mTASK predicts that HgIn2Se4 (mercury indium selenide) (I-4) (r2SCAN+rVV10 optimized structure) has a calculated E_gap of 1.92 eV. Measurements on it find a band gap of 1.45 eV. r2SCAN gives delta-aluminum oxide hydroxide (Pmn2_1) a calculated E_gap of 6.91 eV.